| compound | symmetry | system | theory | result | experiment |
|---|---|---|---|---|---|
| trigonal TiSnPtS₆ | #156 | -0.8% biaxial strain in the (0001) plane | ωB97X | computed direct gap E_g,dir 5.585 eV | - |
| orthorhombic In₅GaP₃Sb₃ | #25 | on the lattice of In5GaAs3Sb3 | r2SCAN | reflectance (589 nm) 37.95 %; real refractive index (589 nm) 3.863; real refractive index (193 nm) 0.943; extinction coefficient k at 193 nm 2.180 | - |
| orthorhombic TiNi₃Au₂ | #65 | - | PET-OMat-S (machine-learned potential) | lowest zone-center optical phonon frequency (negative if imaginary) 83.99 cm-1 | - |
| tetragonal Ga₃BP₄ | #121 | at 12 GPa | r2SCAN | volume per atom 16.1 Å3/atom | - |
| RhNi4 | I4/mmm | -2% biaxial strain in the (001) plane | PBEsol+DMFT | largest persistent d-electron local moment in the paramagnet 0.319 μ_B; largest instantaneous d-shell moment m_inst 1.271 μ_B; quasiparticle mass renormalization 2.017 | - |
| hexagonal BaRh₃Ni₂ | #191 | - | r2SCAN | bulk elastic modulus 144 GPa | - |
| tetragonal carbon disulfide (CS₂) | #136 | - | HSE06+D3 | volume per atom 31.0 Å3/atom | - |
| orthorhombic SbSe | #44 | -3% biaxial strain in the (010) plane | rev-vdW-DF2 | density of states within about 0.2 eV of the Fermi energy 0.101 states/eV per atom; strain energy per atom 22.21 meV per atom; ⟨σ_∥⟩ (tension positive) -4.363 GPa | - |
| Fr3RbAu4 | Pmmm | - | HSE06 | lowest zone-center optical phonon frequency (negative if imaginary) 18.71 cm-1 | - |
| hexagonal tungsten trioxide (WO₃) | #191 | - | TM | volume per atom 10.8 Å3/atom | WO3 (P21/c): volume 13.22 Å³/atom (diffraction) |
| BaCuGe2 | R-3m | - | TM | computed bandgap 0.00 eV | - |
| rhombohedral MgSn₂As₂ | #166 | - | LDA (VWN) | density of states within about 0.2 eV of the Fermi energy 0.266 states/eV per atom | - |
| orthorhombic Na₂InGaTe₄ | #38 | - | PBEsol | lowest zone-center optical phonon frequency (negative if imaginary) 17.35 cm-1 | - |
| BaRuO3 | P63mc | -1.5% biaxial strain in the (10-10) plane | SOGGA | density of states within about 0.2 eV of the Fermi energy 0.732 states/eV per atom | - |
| YInCl6 | C2/m | - | HSE06+D3(BJ) | strong-absorption edge at α = 10 × 10⁴ cm⁻¹ 5.493 eV; reflectance (589 nm) 8.074 %; real refractive index (589 nm) 1.794; extinction coefficient k at 589 nm 0.000; real refractive index (193 nm) 2.166; extinction coefficient k at 193 nm 0.295 | - |
| orthorhombic NbW₂CoAl₂ | #51 | - | r2SCAN+rVV10 | volume per atom 14.6 Å3/atom | - |